Computed values

Calculations on intermetallic Sc$_{5}$Co$_{4}$Sn (space group P4/mmm, No. 123) with HSE03 (remark: doubtful: it relaxed to a cell whose proportions differ from the given one's by over 8%) yield a density of states within about 0.2 eV of the Fermi energy of 0.309 states/eV per atom, a spin polarization ratio near the Fermi energy of 4.75 % and a maximum local spin moment of 1.679 Bohr magnetons. With rev-vdW-DF2, we obtain for SnNS$_{3}$ (space group R$\bar{3}$, No. 148) (-3.6% uniaxial deformation along [11$\bar{2}$0], cell otherwise fixed) a density of states within about 0.2 eV of the Fermi energy of 0.230 states/eV per atom, an E$_{strained}$ − E$_{unstrained}$ of 4.685 meV per atom and a uniaxial normal stress (compression negative) of -2.077 GPa. Calculations on BaMn$_{2}$Ge$_{2}$ (barium manganese germanide) (space group I4/mmm, No. 139) with MVS yield a density of states within about 0.2 eV of the Fermi energy of 0.563 states/eV per atom, a spin polarization ratio near the Fermi energy of -10.75 % and a maximum local spin moment of 3.563 Bohr magnetons. In experiments on it, the ordered moment is 3.6 μB (for Mn, 2 K, neutron diffraction). With PBEsol, we obtain for intermetallic CuNi$_{3}$Sn$_{3}$ (space group Cm, No. 8) a density of states within about 0.2 eV of the Fermi energy of 0.471 states/eV per atom. Calculations on LuPo (space group P6$_{3}$/mmc, No. 194) with HISS yield a density of states within about 0.2 eV of the Fermi energy of 0.510 states/eV per atom. With PBEsol, we obtain for NiCu$_{6}$Ge (nickel copper germanide) (space group P$\bar{6}$m2, No. 187) (in the PdCu$_{6}$Ge lattice) a density of states within about 0.2 eV of the Fermi energy of 0.366 states/eV per atom. With r²SCAN, we obtain for rhombohedral Bi ((10$\bar{1}$0) biaxial strain, ε = -2%) a density of states within about 0.2 eV of the Fermi energy of 0.071 states/eV per atom, an E$_{strained}$ − E$_{unstrained}$ of 4.496 meV per atom and an average in-plane stress (tensile positive) of -1.011 GPa. With optPBE-vdW, we obtain for CrNi$_{2}$Te$_{4}$ (chromium nickel telluride) (space group C2/m, No. 12) a density of states within about 0.2 eV of the Fermi energy of 0.651 states/eV per atom, a spin polarization ratio near the Fermi energy of -0.48 % and a maximum local spin moment of 2.388 Bohr magnetons.